Q: What does GGA-PBEsol give for orthorhombic SiC in Imm2, orthorhombic?
A: The near-Fermi-level density of states (DOS, window half-width ≈ 0.2 eV) is 0.135 states/eV per atom.

Task: estimate the GGA-PBEsol result for KHg2 in Imma (-2.4% uniaxial strain along [100]).
Answer: near-Fermi-level density of states (DOS, window half-width ≈ 0.2 eV) 0.498 states/eV per atom

In experiments on unstrained FeCo (Pm-3m), the ordered moment is 2.9 μB (for Fe, ordered alloy, neutron diffraction and magnetometer).
Q: What does GGA-PBEsol give for FeCo in C2/m (on the lattice of RuCo)?
A: The near-Fermi-level density of states (DOS, window half-width ≈ 0.2 eV) is 0.855 states/eV per atom, the mean Fermi velocity ⟨vF⟩ is 3.260 10⁵ m/s, the degree of spin polarisation around EF is -64.15 % and the maximum site-projected spin moment is 2.744 Bohr magnetons.

Q: What does GGA-PBEsol give for trigonal B2NAs in P3m1, trigonal (in the B2NP lattice)?
A: The near-Fermi-level density of states (DOS, window half-width ≈ 0.2 eV) is 0.085 states/eV per atom.

Task: estimate the SCAN result for cubic ScGa3C in Pm-3m, cubic (remark: doubtful).
Answer: near-Fermi-level density of states (DOS, window half-width ≈ 0.2 eV) 0.561 states/eV per atom

Task: estimate the r2SCAN+SOC result for trigonal ordered In0.5Al0.5P0.5Sb0.5 in P3m1, trigonal (under biaxial strain of -2.4% in the (10-10) plane).
Answer: near-Fermi-level density of states (DOS, window half-width ≈ 0.2 eV) 0.039 states/eV per atom

Q: What does GGA-PBE give for rhombohedral ordered Si0.5Ge0.3Sn0.2 in R3m, rhombohedral (under biaxial strain of -0.75% in the (0001) plane)?
A: The near-Fermi-level density of states (DOS, window half-width ≈ 0.2 eV) is 0.090 states/eV per atom, the strain energy Es is 1.368 meV per atom and the mean in-plane normal stress in the tension-positive convention is -1.075 GPa.

Task: estimate the rev-vdW-DF2 result for WReTe4 in P-6m2.
Answer: near-Fermi-level density of states (DOS, window half-width ≈ 0.2 eV) 0.577 states/eV per atom, degree of spin polarisation around EF 16.66 % and maximum site-projected spin moment 0.384 Bohr magnetons

Q: What does GGA-PBEsol give for cubic ErNi4Au in F-43m, cubic?
A: The near-Fermi-level density of states (DOS, window half-width ≈ 0.2 eV) is 2.100 states/eV per atom, the degree of spin polarisation around EF is -62.20 % and the maximum site-projected spin moment is 2.664 Bohr magnetons.

Experimentally, TiCo (Pm-3m) has a C11 of 203 GPa (rectangular parallelepiped resonance), a C12 of 129 GPa (rectangular parallelepiped resonance) and a C44 of 68 GPa (rectangular parallelepiped resonance).
Task: estimate the GGA-PBEsol result for cubic TiCo in Pm-3m, cubic.
Answer: near-Fermi-level density of states (DOS, window half-width ≈ 0.2 eV) 1.066 states/eV per atom, mean Fermi velocity ⟨vF⟩ 3.224 10⁵ m/s, C11 228.0 GPa, C12 150.8 GPa, C44 64.73 GPa and maximum site-projected spin moment 0.750 Bohr magnetons

Task: estimate the GGA-PBEsol result for Ag5CuSn2 in Pmm2 (+3% biaxial strain in the (001) plane).
Answer: near-Fermi-level density of states (DOS, window half-width ≈ 0.2 eV) 0.255 states/eV per atom and mean in-plane normal stress in the tension-positive convention 3.575 GPa

Task: estimate the GGA-PBEsol result for CoGe in Pm-3m.
Answer: near-Fermi-level density of states (DOS, window half-width ≈ 0.2 eV) 0.866 states/eV per atom, mean Fermi velocity ⟨vF⟩ 3.031 10⁵ m/s, degree of spin polarisation around EF -55.73 % and maximum site-projected spin moment 0.743 Bohr magnetons

Task: estimate the optB86b-vdW result for orthorhombic CaS3 in Pmm2, orthorhombic (under 0.5 GPa pressure) (remark: doubtful).
Answer: near-Fermi-level density of states (DOS, window half-width ≈ 0.2 eV) 0.163 states/eV per atom

As measured, LaCo5 (P6/mmm) has an ordered moment of 1.6 μB (for Co, 293 K, time-of-flight neutron powder diffraction).
Q: What does GGA-PBE give for CaCu5-type LaCo5?
A: The near-Fermi-level density of states (DOS, window half-width ≈ 0.2 eV) is 1.531 states/eV per atom, the degree of spin polarisation around EF is -80.50 % and the maximum site-projected spin moment is 1.450 Bohr magnetons.

Q: What does GGA-PBEsol give for cubic ErNi4Ag in F-43m, cubic (under biaxial strain of -1% in the (001) plane) (remark: doubtful)?
A: The near-Fermi-level density of states (DOS, window half-width ≈ 0.2 eV) is 2.014 states/eV per atom, the degree of spin polarisation around EF is -54.86 % and the strain energy Es is -39.78 meV per atom.

Q: What does PBE+D3(BJ) give for trigonal SnPtSe4 in P-3m1, trigonal?
A: The near-Fermi-level density of states (DOS, window half-width ≈ 0.2 eV) is 0.168 states/eV per atom.

Task: estimate the LDA+SOC result for monoclinic ordered PtSi0.25Ge0.75 in Pm, monoclinic.
Answer: near-Fermi-level density of states (DOS, window half-width ≈ 0.2 eV) 0.266 states/eV per atom

Q: What does LDA give for cubic HgBr in Fm-3m, cubic?
A: The near-Fermi-level density of states (DOS, window half-width ≈ 0.2 eV) is 0.528 states/eV per atom, the mean Fermi velocity ⟨vF⟩ is 6.958 10⁵ m/s and the energy relative to the I4/mmm phase is 245.5 meV per atom.

Task: estimate the GGA-PBE result for rhombohedral ordered Hf0.75Zr0.25N in R-3m, rhombohedral (under biaxial strain of +2% in the (10-10) plane).
Answer: near-Fermi-level density of states (DOS, window half-width ≈ 0.2 eV) 0.302 states/eV per atom, strain energy Es 13.71 meV per atom and mean in-plane normal stress in the tension-positive convention 9.260 GPa

Task: estimate the GGA-PBE result for orthorhombic Hf3ZrCP3 in Amm2, orthorhombic.
Answer: near-Fermi-level density of states (DOS, window half-width ≈ 0.2 eV) 0.342 states/eV per atom

Task: estimate the GGA-PBE result for cubic TiRh in Pm-3m, cubic (in the FeRh lattice).
Answer: near-Fermi-level density of states (DOS, window half-width ≈ 0.2 eV) 1.310 states/eV per atom and mean Fermi velocity ⟨vF⟩ 3.631 10⁵ m/s

Task: estimate the GGA-PBE result for tetragonal SrTaRu2Si2 in P4mm, tetragonal.
Answer: near-Fermi-level density of states (DOS, window half-width ≈ 0.2 eV) 0.674 states/eV per atom

Q: What does GGA-PBEsol give for TiCuSb in P63/mmc (on the lattice of TiCuBi)?
A: The near-Fermi-level density of states (DOS, window half-width ≈ 0.2 eV) is 0.992 states/eV per atom, the degree of spin polarisation around EF is 3.76 % and the maximum site-projected spin moment is 0.571 Bohr magnetons.

Q: What does vdW-DF give for orthorhombic SnGe2 in Pnnm, orthorhombic?
A: The near-Fermi-level density of states (DOS, window half-width ≈ 0.2 eV) is 0.533 states/eV per atom.

Task: estimate the GGA-PBEsol result for tetragonal ordered HfGe0.5Si0.5Te in P-4m2, tetragonal (remark: doubtful).
Answer: near-Fermi-level density of states (DOS, window half-width ≈ 0.2 eV) 0.108 states/eV per atom

Q: What does rev-vdW-DF2 give for trigonal AgTlAsCl in P3m1, trigonal (under 2 GPa pressure) (remark: doubtful)?
A: The near-Fermi-level density of states (DOS, window half-width ≈ 0.2 eV) is 0.604 states/eV per atom and the mean Fermi velocity ⟨vF⟩ is 3.335 10⁵ m/s.

Task: estimate the r2SCAN+rVV10 result for rhombohedral Ni3Au3Sn2 in R-3m, rhombohedral (under biaxial strain of +3% in the (10-10) plane).
Answer: near-Fermi-level density of states (DOS, window half-width ≈ 0.2 eV) 0.435 states/eV per atom

Q: What does LDA give for SnGe in F-43m?
A: The near-Fermi-level density of states (DOS, window half-width ≈ 0.2 eV) is 0.058 states/eV per atom.

Task: estimate the LDA result for MgScGe2 in Amm2 (-1.6% biaxial strain in the (001) plane).
Answer: near-Fermi-level density of states (DOS, window half-width ≈ 0.2 eV) 0.431 states/eV per atom and mean Fermi velocity ⟨vF⟩ 4.511 10⁵ m/s

Task: estimate the r2SCAN+SOC result for rhombohedral AgAuTcCl6 in R3, rhombohedral.
Answer: near-Fermi-level density of states (DOS, window half-width ≈ 0.2 eV) 1.012 states/eV per atom

Task: estimate the r²SCAN result for TaNbVN3 in Amm2.
Answer: near-Fermi-level density of states (DOS, window half-width ≈ 0.2 eV) 0.105 states/eV per atom

Task: estimate the WC result for orthorhombic CoNiGeSi in Pmm2, orthorhombic (uniaxial [001] strain of +0.8%).
Answer: near-Fermi-level density of states (DOS, window half-width ≈ 0.2 eV) 0.524 states/eV per atom and mean Fermi velocity ⟨vF⟩ 3.125 10⁵ m/s